Calculated properties

According to r2SCAN+rVV10, CuAuSe₂ (space group C2/m) has a states at the Fermi level per eV per atom of its element (Cu 3d) of 0.098, a states at the Fermi level per eV per atom of its element (Au 5d) of 0.094 and a states at the Fermi level per eV per atom of its element (Se 4p) of 0.29.
At the r2SCAN+rVV10 level, AgF2 (space group Cmce) shows a largest spin moment within a sphere of 0.49 μB, a mean spin splitting in the top 1 eV of filled states of 0.042 eV, a mean spin splitting in the bottom 1 eV of empty states of 0.028 eV and a best other order less best altermagnet of 0.6 meV per magnetic atom. Experiment gives AgF2 (Pbca) an ordered moment of 0.7 μB (powder, for Ag, neutron diffraction).